When a (1 3 0)-oriented V₃C₂ surface (Cmcm) is calculated with r2SCAN+rVV10, the work function φ is 4.31 eV.
When Zn₃SeS₂ (P3m1) is calculated with r2SCAN, the formation energy from the elements is -0.93 eV atom⁻¹.
We ran G0W0@r2SCAN (with r2SCAN's spin-orbit coupling added) on Ag₂Ga₂TeS₃ (C2) and found that its calculated lowest direct energy gap at the G0W0 level including spin–orbit interaction is 1.97 eV and its calculated minimum direct gap minus fundamental gap from G0W0 with spin-orbit coupling is 0.00 eV.
We ran r2SCAN on Er₂Ni₃Si₅ (Ibam) and found that its shear modulus G is 83 GPa and its modulus of elasticity in tension is 209 GPa.
We ran the study of doping limits (r2SCAN+rVV10, against HSE06's band edges) on chalcopyrite MgSiAs2 (I-42d) and found that its E_CBM − E_pin for n-type doping is 0.04 eV, its p-type doping limit above the VBM is 0.04 eV and its lower of the n-type and p-type doping limits is 0.04 eV.
When Hf₅RhSb₂ (I4/mcm) is calculated with LDA, the formation energy from the elements is -0.59 eV atom⁻¹.
We ran r2SCAN on Sm₂(CN₂)₃ (C2/m) and found that its bulk elastic modulus is 104 GPa.
We ran r2SCAN+rVV10 on a (1 0 0)-oriented Tl₂ZrTe₃ surface (P2₁/m) and found that its surface formation energy is 0.28 J/m^2.
When CuBe₂GaTe₄ (I-42m) is calculated with the study of doping limits (r2SCAN+rVV10, against HSE06's band edges), the E_CBM − E_pin for n-type doping is 0.742 eV and the p-type doping limit above the VBM is -0.02 eV.
We ran r2SCAN+rVV10 on rutile hafnium(IV) oxide (P4₂/mnm) and found that its volume per atom is 12.5 Å^3/atom. In experiments on HfO2 (P21/c), the volume is 11.53 Å³/atom (diffraction).
When a (3 1 0)-oriented κ-Co₃AlC surface is calculated with r2SCAN, the work function φ is 4.71 eV.
When GaAl₂P₃ (Pmn2₁) is calculated with r2SCAN, the magnetization M is 0.00 μB per atom.
We ran the study of a defect (r2SCAN+rVV10, against HSE06's band edges) on a Cu interstitial defect in zinc telluride (P6₄22) and found that its E_f(defect) at EF = (EV + EC)/2 for the most favorable chemical potentials is 0.84 eV and its interstitial formation energy at mid-gap (elemental reference) is 0.84 eV.
We ran r2SCAN+rVV10 on Tl₅I₂Cl₃ (C2/m) and found that its shear modulus G is 5 GPa and its modulus of elasticity in tension is 14 GPa.
We ran r2SCAN on WMn₈Ni₉Al₁₈ (C2/m) and found that its formation energy from the elements is -0.47 eV atom⁻¹.
We ran r2SCAN on Cu₂NiO₄ (C2/c) and found that its theoretical density is 6.18 g cm⁻³, its E_hull (compound itself excluded from the hull) is 123 meV per atom and its atomisation energy per atom is 4.11 eV atom⁻¹.
When the (201) surface of GdNiSb2 (P4/nmm) is calculated with r2SCAN, the work function φ is 4.43 eV.
When a (1 0 2)-oriented CaPdHg₅ surface (P4/mmm) is calculated with r2SCAN, the work function φ is 3.81 eV.
When magnesium chromate(VI) (Cmcm) is calculated with r2SCAN+U, the bulk elastic modulus is 72 GPa.
We ran G0W0@r2SCAN on hexagonal digallium trisulfide (start: r²SCAN) and found that its smallest vertical quasi-particle gap at the G₀W₀ level with an r²SCAN reference is 3.37 eV and its G₀W₀/r²SCAN gap difference Eg(direct) − Eg(fundamental) is 0.00 eV. In experiments on Ga2S3 (α, monoclinic, Cc), the optical gap is 3.44 eV.
When Li₂MgZrO₄ (I-4m2) (gap: HSE06) is calculated with the Bethe-Salpeter equation (on r2SCAN's bands), the Eb^BSE (lowest singlet exciton) is 0.599 eV, the energy separation from S1 to the first bright excitonic state is 432 meV, the energy difference ΔE between the first non-dark singlet state and the lowest singlet state is 432 meV and the exciton singlet–triplet splitting is 10.1 meV.
When Sc2TeO6 (P321) is calculated with r2SCAN, the volume per atom is 11.8 Å^3/atom.
When a (3 3 1)-oriented cubic scandium dodecaboride surface is calculated with r2SCAN+rVV10, the work function φ is 4.27 eV.
We ran HSEsol on CaCd₁₅Zn₈Se₁₆S₈ (P1) and found that its formation energy from the elements is -0.84 eV atom⁻¹.
We ran the study of doping limits (r2SCAN, against HSE06's band edges) on Dy₅Si₂BO₁₃ (Pm) and found that its E_CBM − E_pin for n-type doping is 2.40 eV and its p-type doping limit above the VBM is 2.09 eV.
When Ta₃Tc (P4/mmm) is calculated with r2SCAN, the shear modulus G is 106 GPa and the modulus of elasticity in tension is 276 GPa.
When Sr3Zn2Sb4 (C2/m) is calculated with r2SCAN+rVV10, the shear modulus G is 25 GPa and the modulus of elasticity in tension is 62 GPa.
We ran r2SCAN on CuZr₁₂Sn₃O₃₂ (I-43m) and found that its bulk elastic modulus is 226 GPa.
We ran r2SCAN, from the Fermi surface on LuCoAl (Amm2) and found that its average Drude plasma frequency is 1.64 eV.
When GaAlP₂ (P-4m2) is calculated with HSE06, the formation energy from the elements is -0.63 eV atom⁻¹.
When Gd2SiO5 (Pnma) is calculated with HSE06, the calculated minimum vertical gap between the valence and conduction bands is 6.14 eV. Experimentally, Gd2SiO5 (monoclinic, P21/c) has a band gap of 5.95 eV (single crystal).
We ran r2SCAN on the (312) surface of V6CoIr (Pm-3) and found that its work function φ is 3.99 eV.